First-principles data

G0W0@r²SCAN run on cubic LiCu₃TiS₄ (#215), r2SCAN-optimized structure finished: calculated smallest direct gap = 3.06 eV
GW (G0W0@r²SCAN) run on half-Heusler ErPtSb (remark: 4f levels left out) finished: calculated smallest direct gap = 0.41 eV
GW (G0W0@r²SCAN) run on hexagonal LaCuO₂ (#194) finished: calculated smallest direct gap = 4.26 eV, calculated band gap including spin-orbit coupling = 4.15 eV, calculated smallest direct gap including spin–orbit coupling (SOC) = 4.23 eV
G0W0@PBE run on shcherbinaite (vanadium(V) oxide), at the r2SCAN+rVV10 geometry finished: calculated smallest direct gap = 3.49 eV; vs measured: smallest direct gap 2.3 eV (powder, diffuse reflectance)